BeCuGaTe3 in #9 was studied in DFT-PBEsol, where its calculated Eg (direct) equals 0.978 eV. Experimentally, unstrained SiO2 (P42/mnm) has an optical gap of 8.75 eV (single crystal, 290 K, optical absorption threshold). β-tridymite SiO2 in #194 (applied [1-100]–[0001] shear of +2.4%) was studied in DSH, where its calculated Eg (direct) equals 10.55 eV.